Computed values

At the PET-OMat-S (machine-learned potential) level, CaNi5Se6 (C2/m) shows a cell volume per atom of 17.5 Å^3/atom.
According to r2SCAN meta-GGA, gamma-MnS (P63mc) (at 0.5 GPa) (remark: not the ground state) has a cell volume per atom of 22.4 Å^3/atom. In the lab, MnS (F-43m) at ambient pressure shows a volume of 21.95 Å³/atom (diffraction).
At the DFT-LDA level, Li2PdSe2 (Cmc21) (remark: doubtful: the gap is so narrow that the bands may be inverted) shows a conduction-band effective mass of 0.48 m0.
At the TPSS level, Hf2IrRhPd2Ga2 (P-4m2) (on the lattice of Hf2IrRhCo2Ga2) shows a DOS near EF (about ±0.2 eV) of 0.555 states/eV per atom.
According to MACE-MPA-0 (machine-learned potential), V7Ir (I4/mmm) has a shear modulus (VRH average) of 67.60 GPa, an aggregate Young's modulus Y (VRH) of 183.2 GPa, an elastic stiffness constant C11 of 295.1 GPa, an elastic stiffness constant C12 of 185.7 GPa, an elastic stiffness constant C13 of 153.1 GPa and an elastic stiffness constant C33 of 324.2 GPa.
At the r2SCAN+rVV10 level, SnPbSeTe (P4/nmm) (+1.5% biaxial strain in (001), no Poisson relaxation) (remark: doubtful) shows an E(ε) − E(0) of 5.480 meV atom⁻¹.
According to OFR2, SrSb2 (P21/m) has an enthalpy of formation of -0.75 eV/atom.
According to PET-MAD-S 1.6 (machine-learned potential), Li3PdGa2Al3 (P-62m) has an incompressibility of 64 GPa.
According to DFT (PBEsol), WP2 (Cmc21) (+3.6% shear strain between [100] and [001]) has a calculated energy gap of 0.00 eV. When unstrained WP2 (Cmc21) is measured, the band gap is 0 eV (a metal, no gap).
At the DFT (PBEsol) level, Ag3NO3Se (R3c) (uniaxially strained by +1.5% along [1-100]) shows an E(ε) − E(0) of 0.241 meV atom⁻¹ and a uniaxial stress σ (positive in tension) of 0.356 GPa.
At the N12 level, Rh5Cu4 (I4/mmm) (with the lattice vectors of Rh5Pt4) shows a net magnetization of 0.34 Bohr magnetons per atom.
According to r2SCAN meta-GGA, Li2MgSnTe4 (I-4) has a hole effective mass (harmonic mean over directions) of 0.461 m0.
At the DFT (PBEsol) level, Zr3NiO (Cmcm) (uniaxially strained by +0.5% along [100]) shows a cell volume per atom of 15.7 Å^3/atom.
According to r2SCAN meta-GGA, FeSbSe (P21/c) (under biaxial strain of +2.4% in the (001) plane) (remark: doubtful) has a hole effective mass (harmonic mean over directions) of 1.060 m0.
At the HLE16 level, K2CuC2O6 (Fdd2) (at 3 GPa) shows a net magnetization of 0.09 Bohr magnetons per atom.
According to r2SCAN meta-GGA, manganese ditelluride (P-3m1) has a DOS near EF (about ±0.2 eV) of 0.401 states/eV per atom, an average Fermi velocity of 6.197 10⁵ m/s, a spin polarization near the Fermi level of 65.76 % and a maximum local spin moment of 3.680 μB. In the lab, MnTe2 (pyrite, Pa-3) shows an ordered moment of 5 μB (for Mn).
According to r2SCAN meta-GGA, NaBaCoH6 (F-43m) has a conduction-band effective mass of 0.99 m0.
According to PBEsol+DMFT, CsCuF6 (R-3) (under biaxial strain of +0.5% in the (10-10) plane) has a max. long-lived d moment (PM state) of 0.000 μB and a largest instantaneous d-shell magnetic moment of 1.107 μB.
According to HSE06+D3(BJ), N2S3O (Cc) has a calculated energy gap of 3.09 eV.
At the PET-OMat-S (machine-learned potential) level, V4Co5P5 (I-4) shows an enthalpy of formation of -0.61 eV/atom.
According to PBEsol+DMFT, YNiCu (Pmma) has a calculated energy gap of 0.00 eV.
According to DFT-LDA, HfTiS3Se (Pm) has a DOS near EF (about ±0.2 eV) of 0.085 states/eV per atom.
At the r2SCAN+rVV10 level, ScInTe3 (Cmc21) (uniaxially strained by -3% along [100]) shows a calculated direct gap Eg,dir of 0.791 eV.
At the r2SCAN-L level, WPt5 (P-62m) shows a cell volume per atom of 15.6 Å^3/atom.